{"compound": "SiCO4", "space_group": "P21", "system": "B substituting for C, 1 in 4", "method": "DFT-PBEsol", "total magnetization of the cell [Bohr magnetons]": 1, "maximum local spin moment [Bohr magnetons]": 0.209}
{"compound": "In5AlP2As4", "space_group": "Pm", "system": "neutral Al-on-In antisite (site 3 of 5), 24-atom cell, from the pure elements", "method": "PBE+D3(BJ)", "remark": "doubtful: it includes the strain energy of another functional's geometry", "E_f [eV]": -0.40}
{"compound": "CaH2", "space_group": "Fm-3m", "system": "(110) face, t_film = 22.8 Å", "method": "DFT (LDA)", "theoretical band-gap energy [eV]": 0.00}
{"compound": "SnSi2Ge3N8", "space_group": "Pm", "method": "revPBE", "remark": "doubtful: it includes the strain energy of another functional's geometry", "ΔE_mix vs. Pm Si3Ge3N8 and Pm Sn3Ge3N8 [meV/atom]": 64.22}
{"compound": "MoSSe", "system": "Cl substituting for Se in a sheet, 8.33% Cl", "method": "DFT-PBE", "remark": "doubtful", "workfunction [eV]": 3.76}
{"compound": "Ag3AsO4", "space_group": "P-43n", "method": "DFT-PBE", "density of electronic states g(E) within roughly 0.4 eV on either side of the Fermi level [states/eV per atom]": 0.090}
{"compound": "AgIn", "system": "(100) film, film thickness ca. 12 Å, Miller indices {101} referred to the underlying tetragonal lattice", "method": "LDA (VWN)", "remark": "doubtful", "density of electronic states g(E) within roughly 0.2 eV on either side of the Fermi level [states/eV per atom]": 0.347}
{"compound": "WSeS", "space_group": "C2/m", "method": "DFT-PBE", "theoretical lowest direct band-gap energy E_dir [eV]": 1.392, "experiment": "WSeS (alloy, P63/mmc): optical gap 1.77 eV (1 layer, micro-photoluminescence peak)"}
{"compound": "HfZrTiN3", "space_group": "P3m1", "method": "optB88-vdW", "density of electronic states g(E) within roughly 0.4 eV on either side of the Fermi level [states/eV per atom]": 0.348}
{"compound": "SnSb2Te4", "system": "P substituting for Te (6-fold site) in a sheet, 25% P", "method": "DFT-PBE", "workfunction [eV]": 4.87}
{"compound": "Sr3Zr2RuO9", "space_group": "P-3m1", "method": "DFT-r2SCAN", "volume per atom [Å³/atom]": 13.5}
{"compound": "Zn2CdHg3Te6", "space_group": "Cm", "method": "r2SCAN+D3(BJ)", "remark": "doubtful: it includes the strain energy of another functional's geometry", "ΔE_mix vs. Cm ZnHgTe2 and Cm CdHgTe2 [meV/atom]": 7.791}